crystal, symmetry, case, theory, result, experiment
InGaAl2N4, Cm, -, DFT (LDA), E_f -1.26 eV per atom, -
CdSnO3, C2/m, "+2.4% biaxial strain in the (100) plane, other dimensions held", HSE06@PBE, theoretical minimum direct energy gap 2.230 eV, unstrained CdSnO3 (Pnma): band gap 3.0 eV (powder)